Within r2SCAN+D4, cinnabar (HgS) (P3221) (remark: doubtful: it includes the strain energy of another functional's geometry) is found to have an E_f of -0.3 eV/atom. In the lab, HgS (P3221) shows a formation enthalpy of -58.2 kJ/mol, or -0.302 eV/atom (298 K, red form). Within GGA-PBE, Ca2CrO2Cl2 (I4/mmm) (remark: not the ground state) is found to have a mh* (harmonic average over directions) of 1.986 m_e and a highest spin magnetic moment among all atomic sites of 3.400 μB. PtNiCu₃ (R3m, No. 160) (+3% biaxial strain in the (0001) plane) was studied in DFT-LDA, where its theoretical band-gap energy equals 0.0 eV. Ni2SiO4 (Fd-3m) (spins alternating (001) planes) was studied in rSCAN (remark: doubtful: it includes the strain energy of another functional's geometry), where its total energy relative to the FM-initialised calculation equals 13.89 meV per Ni atom. Within PET-OMAD-S (machine-learned potential), LiMoS₂ (R3̄m, No. 166) is found to have a single-crystal elastic constant C44 of 39.99 GPa, a Poisson's ratio from the Hill-averaged bulk and shear moduli of 0.282, an aggregate compressional wave velocity VP of 5.393 km s⁻¹, a transverse elastic wave velocity in the polycrystal of 2.972 km s⁻¹ and a Debye temperature (elastic) of 401.8 K. lanthanum yttrium oxide (P3m1, No. 156) (-2.4% biaxial strain in the (0001) plane) was studied in rev-vdW-DF2, where its mean atomic volume equals 15 Å³/atom. Within r²SCAN, wurtzite SiGe (P63mc) (+1% uniaxial strain along [1-100]) is found to have a minimum optical phonon frequency ω_min at the Γ point (imaginary modes negative) of 76.66 1/cm. sellaite (magnesium fluoride) (-3.6% biaxial strain in the (001) plane, other dimensions held) was studied in HSE06@PBE, where its theoretical direct band gap equals 9.806 eV. Measurements on unstrained MgF2 (P42/mnm) find a band gap of 12.4 eV (reflectance). Within HSE06@PBE, ZnCdSSe (Pm) (-1% uniaxial strain along [010]) is found to have a theoretical direct band gap of 1.800 eV. As measured, Cd0.5Zn0.5S0.5Se0.5 (wurtzite, P63mc) has a band gap of 2.43 eV (film, 300 K, optical transmission). Within HSE06@PBE, a sheet of MoSSe (+3% biaxial strain in its plane) is found to have a valence band maximum below the vacuum level of 5.7 eV. Within PBE+D3(BJ), TaWSe₄ (C2/m, No. 12) (-1.5% biaxial strain in the (100) plane) (remark: doubtful) is found to have an average DOS within approximately ±0.4 eV of the Fermi level of 0.458 states/eV per atom. niobium(V) oxide (Pmm2, No. 25) (-0.8% biaxial strain in the (010) plane) was studied in GGA-PBEsol, where its lattice parameter a equals 3.777 Å, its cell length b equals 7.352 Å, its unit cell dimension c equals 6.135 Å, its density ρ equals 5.182 g/cm³, its mean nearest-neighbour distance equals 1.911 Å and its shortest O–X distance (X in the first shell) equals 1.878 Å. Experiment gives unstrained Nb2O5 (phase not stated) a density of 4.55 g/cm³. C14 ScFe2 (P63/mmc) was studied in GGA-PBEsol, where its average DOS within approximately ±0.4 eV of the Fermi level equals 0.950 states/eV per atom, its spin polarisation near the Fermi level equals 2.74 % and its highest spin magnetic moment among all atomic sites equals 1.483 μB. TaSi7C8 (P3m1) was studied in PET-OMat-S (machine-learned potential) (remark: without LO-TO splitting), where its maximum zone-center phonon frequency (no LO-TO splitting) equals 885 1/cm. Within PBE+U, RbAgNiF₅ (Imma, No. 74) is found to have a mean atomic volume of 17 Å³/atom. CsKFCl (P4/mmm, No. 123) was studied in PET-MAD-S 1.6 (machine-learned potential), where its modulus of rigidity (Hill average) equals 9.00 GPa, its Hill Young's modulus EH equals 23.25 GPa, its single-crystal elastic constant C11 equals 26.42 GPa, its single-crystal elastic constant C12 equals 16.13 GPa, its single-crystal elastic constant C13 equals 7.79 GPa and its single-crystal elastic constant C33 equals 54.75 GPa. zinc-blende indium nitride was studied in optB88-vdW, where its Vickers hardness (empirical model) equals 7.322 GPa, its aggregate compressional wave velocity VP equals 5.213 km s⁻¹, its transverse elastic wave velocity in the polycrystal equals 2.734 km s⁻¹ and its Debye temperature (elastic) equals 357.7 K. Measurements on InN (P63mc) find a Vickers hardness of 11.2 GPa and a Debye temperature of 660 K (calorimetric, fit over narrow temperature range, heat capacity Debye fit). Hg₂SSe (P1, No. 1) was studied in revPBE, where its theoretical band-gap energy equals 0.0 eV. A sheet of WSeTe (+6% uniaxial strain along a shortest lattice vector, other dimensions held) was studied in vdW-DF2, where its E_vac − EF equals 5.3 eV. Within GGA-PBE, Ba3MnP3 (Cmce) is found to have a lattice parameter a of 19.43 Å, a cell length b of 6.711 Å and a unit cell dimension c of 13.03 Å. In2Al3BN6 (Cm) was studied in PET-MAD-S 1.6 (machine-learned potential), where its E_f equals -0.8 eV/atom. Cu₂ZnSnO₄ (P4mm, No. 99) was studied in PBE+D3(BJ), where its average DOS within approximately ±0.2 eV of the Fermi level equals 0.304 states/eV per atom. Within WC, Mn₄Sn₂CN (P3̄m1, No. 164) is found to have an average DOS within approximately ±0.2 eV of the Fermi level of 0.794 states/eV per atom, a spin polarisation near the Fermi level of -47.39 % and a highest spin magnetic moment among all atomic sites of 2.107 μB. Within GGA-PBEsol, KBeSb (P6₃mc, No. 186) is found to have a mean atomic volume of 30 Å³/atom.